Calculated properties

B3PW91 gives MoWS2Se2 (P2/m) an absorption edge at α = 10 μm⁻¹ of 2.690 eV, a R(589 nm) of 32.69 %, a n at 589 nm of 3.670, an imaginary part of the refractive index at 589 nm of 0.000, a n at 193 nm of 2.674 and an imaginary part of the refractive index at 193 nm of 2.385.
SevenNet-l3i5 (machine-learned potential) gives MoPbO4 (I4_1md) an average volume per atom of 14.9 Å^3/atom. Experiment gives MoPbO4 (I41/a) a volume of 14.90 Å³/atom (diffraction).
r2SCAN predicts that B4PAs2Sb(11-20) surface (R3m) (5.1 Å slab) has a vacuum work function of 5.44 eV.
SOGGA predicts that Na5AuBr2Cl2 (C2/m) has an enthalpy of formation of -1.31 eV per atom.
PBEsol predicts that Ti2NbGe6(001) surface (C222) (6.7 Å slab) has a vacuum work function of 4.18 eV.
AM05 predicts that Ge replacing Pb (Ge_Pb) in PbTi3O7 (P2_1/m) (site fraction 1/4) (remark: doubtful: it includes the strain energy of another functional's geometry) has a substitution energy of 0.60 eV.
r2SCAN gives Hf3Sn5B4N4 (Cm) a calculated VBM–CBM gap of 0.00 eV.
PBEsol predicts that Sr replacing Rb (Sr_Rb) in Cs2RbK2CuSb2 (R-3m) (site fraction 1/4) (remark: doubtful: the moment doesn't fit the electron count, so bands are partly filled on this k-mesh) has a total magnetization of the cell of 0.749 μ_B and a maximum local spin moment of 0.050 μ_B.
PBEsol predicts that Zr replacing Nb (Zr_Nb) (4-fold site) in Nb3S (C2) (site fraction 1/24) has a N(E) within ~0.4 eV of E_F of 0.653 states/eV per atom.
PBEsol predicts that a neutral O vacancy (site 1 of 3) in CaRuBi2O8 (P2/m) (24-atom cell) has a N(E) within ~0.4 eV of E_F of 0.453 states/eV per atom.
PET-OMat-S (machine-learned potential) predicts that a neutral V-on-Cr antisite in VCr4Al (F-43m) (24-atom cell, from the pure elements) has an E_f of 0.08 eV.
MACE-MPA-0 (machine-learned potential) predicts that La3Ag3Ga6AlIn2 (F222) has an enthalpy of formation of -0.49 eV per atom.